Simulation summary

mTASK run on MnS2O6F2 (#147), free-standing 2D crystal, 3-layer finished: maximum local spin moment = 4.731 μB
HSEsol run on BaRh3Ge2 (P6/mmm) finished: G_VRH = 82.40 GPa, Hill Young's modulus EH = 209.2 GPa, elastic stiffness constant C11 = 239.6 GPa, elastic stiffness constant C12 = 70.15 GPa, elastic stiffness constant C13 = 117.1 GPa, elastic stiffness constant C33 = 300.5 GPa
r2SCAN run on InGaBi2 (110) (#12), 12.8-Å-thick slab (remark: doubtful: it includes the strain energy of another functional's geometry) finished: surface energy per unit area = 0.39 J/m^2
r2SCAN run on Ta5Nb2MoC8 (C2/m), Bi substituting for Ta (site 1 of 4), 1 in 10 finished: density of states N(E) averaged over approximately EF ± 0.4 eV = 0.337 states/eV per atom
LDA+U run on ScVO4 (C2/c), Bi substituting for V, 1 in 4 finished: computed maximum gap around the Fermi energy = 1.994 eV, computed electronic gap between occupied and empty levels = 1.994 eV; vs experimental value: undoped ScVO4 (I41/amd): optical gap = 3.49 eV (77 K, lowest band of the luminescence excitation spectrum)
r2SCAN run on La7In (#225), Ga at the In position, site fraction 1/4 finished: a = 10.26 Å, avg. dopant–NN distance (12 neighbors) = 3.510 Å, change in average atomic volume = -1.005 %
HSE06 run on WPt5 (100) (#65), 3.9-Å-thick slab finished: computed VBM–CBM gap = 0.00 eV
r2SCAN run on SrMgAu2Ge2 (11-20) (#164), 4.4-Å-thick slab finished: surface energy per unit area = 0.84 J/m^2
PBEsol run on In3Ga5Al2P6As4 (C2) (remark: doubtful: it relaxed to a cell whose proportions differ from the given one's by over 8%) finished: cell volume per atom = 22.7 A^3/atom
PET-MAD-S 1.6 (machine-learned potential) run on Ag2AuNTe4 (P-421m) (remark: doubtful: it relaxed to a cell whose proportions differ from the given one's by over 8%) finished: elastic stiffness constant C44 = 11.88 GPa, maximum phonon frequency at Γ (simulation cell) = 396.9 1/cm, νH = 0.401, polycrystalline P-wave velocity = 3.039 km s⁻¹, S-wave velocity of the polycrystalline material = 1.235 km s⁻¹, Debye temperature from elastic constants = 138.7 K
EAM (force field) run on Co3Ag2Cu2 (100) (#107), 5.3-Å-thick slab finished: surface energy per unit area = 1.47 J/m^2
BEEF-vdW run on Pt3NiO8, neutral vacancy on the Pt sublattice in a sheet, 36 atoms per supercell finished: maximum local spin moment = 0.177 μB
r²SCAN+SOC run on Y2Pt5Si2 (P4/mmm), neutral Si vacancy, 36-atom cell finished: density of states N(E) averaged over approximately EF ± 0.4 eV = 0.368 states/eV per atom
SCAN0 run on Rb3KS2 (#115), Bi at the S position, site fraction 1/8 finished: computed electronic gap between occupied and empty levels = 1.752 eV, total spin magnetic moment of the cell = 1 μB
r2SCAN run on Pt4Pd3 (Immm), (010) surface, 3.9 Å film finished: computed VBM–CBM gap = 0.00 eV
r²SCAN+SOC run on Ir2InGa (110) (#123), 6.3-Å-thick slab finished: surface energy per unit area = 1.64 J/m^2
PBEsol run on Hf3Zr2N5 (#8) finished: density of states N(E) averaged over approximately EF ± 0.4 eV = 0.339 states/eV per atom
HSE06 run on VPd5 (100) (#65), 7.7-Å-thick slab finished: magnetization M = 0.30 μB/atom
r2SCAN run on MgScNi, thin film exposing the (001) face, film thickness ~8 Å, plane indexed on the ordered lattice, In replacing the outermost Mg atoms finished: density of states N(E) averaged over approximately EF ± 0.2 eV = 0.555 states/eV per atom
PBEsol run on Rb2NaTlF6 (#225), neutral Tl-on-Rb antisite, 40-atom cell, chemical potentials of the pure elements finished: E_f = 2.34 eV
optB88-vdW run on Mg4Rh2AuCu (#166) finished: density of states N(E) averaged over approximately EF ± 0.4 eV = 0.379 states/eV per atom
PBEsol run on Ag4Cu (#166) finished: computed VBM–CBM gap = 0.00 eV
PBEsol+DMFT run on Rh2CoSe6, thin film exposing the (100) face, film thickness ~9 Å, plane indexed on the ordered lattice, Te replacing the outermost Se atoms finished: maximum long-time d-shell magnetic moment in the paramagnetic phase = 0.185 μB, max. d-shell μ_inst = 1.395 μB, m*/m_band = 1.201
HSE06 run on SrCu2B2O6 (#140), Sc at the Sr position, site fraction 1/4 (remark: not the ground state; doubtful: the moment doesn't fit the electron count, so bands are partly filled on this k-mesh) finished: computed maximum gap around the Fermi energy = 2.254 eV, computed electronic gap between occupied and empty levels = 0.000 eV, total spin magnetic moment of the cell = 4.07 μB, maximum local spin moment = 0.686 μB